Simulation summary

At the r2SCAN+D3(BJ)-ATM level, a neutral gallium-on-copper antisite defect in BaCu2GaSe4 (I-42m, #121) (32 atoms per supercell) shows a density of states within about 0.4 eV of the Fermi level of 0.246 states/eV per atom. At the DFT (PBEsol) level, TiTa2Mo6 (P-31m, #162) shows a lowest optical phonon at the zone centre (negative if imaginary) of 118.0 cm⁻¹. According to TM, a neutral missing iodine atom in H6CdI2C2N2O2 (P-1, #2) (30-atom supercell, referenced to the pure elements) (remark: doubtful: it includes the strain energy of another functional's geometry) has a formation energy of 3.04 eV. According to DFT (r2SCAN), V3GaC (Cmcm, #63) has a calculated band gap of 0.00 eV. At the DFT (r2SCAN) level, cadmium incorporated on the gallium sublattice (site 3 of 3) in Ga3AlAs4 (P21, #4) (substituted fraction x = 1/12) shows a lattice constant a of 6.989 Å, a lattice constant b of 6.982 Å, a lattice constant c of 6.982 Å, a mean distance from the doped site to its 4 nearest neighbours of 2.641 Å and a change in volume per atom of 0.886 %. At the MS0 level, a neutral Ti vacancy in Ta3TiV2C6 (P3m1) (48-atom cell, from the pure elements) (remark: doubtful: it includes the strain energy of another functional's geometry) shows a formation energy of 6.39 eV. According to hybrid DFT (HSE06), the NbRhNi(010) surface (Amm2, #38) (5.4 Å thick layer) (remark: doubtful: it includes the strain energy of another functional's geometry) has a surface energy of 2.72 J/m2. At the HSEsol+SOC level, IrCuAl2 (Cmme) shows a density of states within about 0.4 eV of the Fermi level of 0.066 states/eV per atom. At the HISS level, gamma-tellurium(IV) oxide shows a calculated smallest direct gap of 5.205 eV. In the lab, TeO2 (alpha-TeO2 (paratellurite), P41212) shows a smallest direct gap of 3.79 eV (powder, diffuse reflectance spectroscopy). At the hybrid DFT (HSE06) level, a neutral missing hafnium atom in HfTa2Si2 (P4/mbm, #127) (30-atom supercell, referenced to the pure elements) (remark: doubtful: it includes the strain energy of another functional's geometry) shows a formation energy of 3.82 eV. At the DFT (PBEsol) level, the Mg3Y3PtPd2(10-10) surface (P-62m, #189) (6.3 Å thick layer) shows a density of states within about 0.2 eV of the Fermi level of 0.731 states/eV per atom. At the DFT (r2SCAN) level, Ta2Nb3VGe4 (Amm2, #38) shows a formation energy of -0.40 eV/atom. According to DFT (r2SCAN), Rh3Co7 (Amm2, #38) has a net magnetic moment of 1.54 μB/atom. According to r2SCAN+D3(BJ), a 2D sheet of Ta3Te2 (I4/mmm, #139) (number of layers: 1) has a cleavage energy of 0.65 J/m2. According to DFT (r2SCAN), Sb2Ge2O7 (C2/m, #12) has a calculated band gap of 1.98 eV. At the HISS level, InAl3PAs3 (R3m, #160) shows a calculated band gap of 2.38 eV.